First-principles data

Measurements on GaP0.4As0.6 (alloy, F-43m) find a band gap of 1.91 eV (300 K). HSE06 gives ordered GaP<sub>0.4</sub>As<sub>0.6</sub> (space group I-4m2, No. 119) a computed lowest direct band-gap energy E<sub>dir</sub> of 1.881 eV.

r2SCAN predicts that Ca<sub>2</sub>ZrSnN<sub>4</sub> (space group P2/m, No. 10) (external pressure of 4 GPa) has a computed lowest direct band-gap energy E<sub>dir</sub> of 1.571 eV.

rSCAN gives SnCdS2 (space group P-3m1) a computed lowest direct band-gap energy E<sub>dir</sub> of 0.968 eV.

evGW0@r²SCAN gives Ga<sub>2</sub>Se<sub>2</sub>S (space group Cm, No. 8) a computed lowest direct band-gap energy E<sub>dir</sub> of 2.201 eV.